First-principles data

compound & space group & system & expt. & functional & V/N [Å³ per atom] \\
\hline
CoZn2O3 & Cmc21 & spins alternating (001) planes & - & PBE & 12.2 \\
1T-platinum ditelluride & - & - & volume 24.43 Å³/atom (diffraction) & PBE+D3(BJ) & 24.1 \\